[DFT (r2SCAN)] Co2LaB2 (space group I4/mmm, #139): density of states within about 0.2 eV of the Fermi level = 0.402 states/eV per atom, Drude plasma energy (mean over directions) = 3.811 eV, Drude plasma energy (in the basal plane) = 3.588 eV, Drude plasma energy (along c) = 4.221 eV, resistivity times mean free path, ρλ (mean over directions) = 14.78 10⁻¹⁶ Ω m², resistivity times mean free path, ρλ (in the basal plane) = 16.43 10⁻¹⁶ Ω m²
[DFT (r2SCAN)] AlB2-type ScB2: density of states within about 0.2 eV of the Fermi level = 0.281 states/eV per atom, mean Fermi velocity = 6.304 10⁵ m/s, Drude plasma energy (mean over directions) = 5.587 eV, Drude plasma energy (in the basal plane) = 5.715 eV, Drude plasma energy (along c) = 5.320 eV, resistivity times mean free path, ρλ (mean over directions) = 10.56 10⁻¹⁶ Ω m²
[DFT-PBEsol] CaAl2Ge2 (space group P-3m1): density of states within about 0.2 eV of the Fermi level = 0.121 states/eV per atom, Drude plasma energy (mean over directions) = 2.038 eV, Drude plasma energy (in the basal plane) = 2.242 eV, resistivity times mean free path, ρλ (mean over directions) = 63.20 10⁻¹⁶ Ω m², resistivity times mean free path, ρλ (in the basal plane) = 54.50 10⁻¹⁶ Ω m², resistivity times mean free path, ρλ (along c) = 92.83 10⁻¹⁶ Ω m²
[revTPSS] Ti (space group P6/mmm, #191): density of states within about 0.2 eV of the Fermi level = 0.888 states/eV per atom, mean Fermi velocity = 2.241 10⁵ m/s, energy relative to the hcp structure = -10.85 meV/atom
[DFT-PBEsol] NiAs-type ScTe (space group P6_3/mmc, #194): density of states within about 0.2 eV of the Fermi level = 0.764 states/eV per atom, mean Fermi velocity = 3.458 10⁵ m/s, Drude plasma energy (mean over directions) = 3.227 eV, Drude plasma energy (in the basal plane) = 2.928 eV, Drude plasma energy (along c) = 3.754 eV, resistivity times mean free path, ρλ (mean over directions) = 17.43 10⁻¹⁶ Ω m²
[DFT (r2SCAN)] CaC2-type LuC2: density of states within about 0.2 eV of the Fermi level = 0.217 states/eV per atom, mean Fermi velocity = 10.63 10⁵ m/s, Drude plasma energy (mean over directions) = 7.575 eV, Drude plasma energy (in the basal plane) = 7.048 eV, Drude plasma energy (along c) = 8.532 eV, resistivity times mean free path, ρλ (mean over directions) = 9.792 10⁻¹⁶ Ω m²
[DFT-PBE] TaAs2 (space group I4/mmm, #139): density of states within about 0.2 eV of the Fermi level = 0.465 states/eV per atom, mean Fermi velocity = 8.754 10⁵ m/s
[DFT (r2SCAN)] HfP2 (space group P6/mmm): density of states within about 0.2 eV of the Fermi level = 0.566 states/eV per atom, mean Fermi velocity = 7.941 10⁵ m/s
[r2SCAN+SOC] MoSiAs (space group P4/nmm, #129): density of states within about 0.2 eV of the Fermi level = 0.537 states/eV per atom
[LDA (VWN)+SOC] Heusler InNi2Zr: density of states within about 0.2 eV of the Fermi level = 0.801 states/eV per atom, mean Fermi velocity = 3.383 10⁵ m/s
[DFT (r2SCAN)] TiHf2N3 (space group P-3m1, #164): density of states within about 0.2 eV of the Fermi level = 0.333 states/eV per atom, Drude plasma energy (mean over directions) = 7.203 eV, Drude plasma energy (in the basal plane) = 7.304 eV, Drude plasma energy (along c) = 6.997 eV, resistivity times mean free path, ρλ (mean over directions) = 7.938 10⁻¹⁶ Ω m², resistivity times mean free path, ρλ (in the basal plane) = 7.361 10⁻¹⁶ Ω m²
[AM05] Zn5La (space group P6/mmm, #191): density of states within about 0.2 eV of the Fermi level = 0.386 states/eV per atom
[DFT (r2SCAN)] MoWNSi (space group Pmm2, #25): density of states within about 0.2 eV of the Fermi level = 0.382 states/eV per atom, mean Fermi velocity = 3.955 10⁵ m/s, Drude plasma energy (mean over directions) = 4.034 eV, resistivity times mean free path, ρλ (mean over directions) = 15.41 10⁻¹⁶ Ω m²
[DFT-PBEsol] LaNi2P2 (space group I4/mmm), on the lattice of CaNi2P2: density of states within about 0.2 eV of the Fermi level = 0.341 states/eV per atom, Drude plasma energy (mean over directions) = 4.150 eV, Drude plasma energy (in the basal plane) = 3.910 eV, Drude plasma energy (along c) = 4.592 eV, resistivity times mean free path, ρλ (mean over directions) = 14.69 10⁻¹⁶ Ω m², resistivity times mean free path, ρλ (in the basal plane) = 16.51 10⁻¹⁶ Ω m²
[PBEsol+SOC] CsCl-type IrAl (remark: doubtful): density of states within about 0.2 eV of the Fermi level = 0.243 states/eV per atom, mean Fermi velocity = 3.589 10⁵ m/s
[DFT-PBEsol] Li (space group Im-3m), at 2 GPa: density of states within about 0.2 eV of the Fermi level = 0.468 states/eV per atom, mean Fermi velocity = 8.268 10⁵ m/s, Drude plasma energy (mean over directions) = 6.985 eV, resistivity times mean free path, ρλ (mean over directions) = 8.691 10⁻¹⁶ Ω m² [experimental value: Li (Im-3m) at ambient pressure: plasma energy 6.4 eV (Drude fit to optical data)]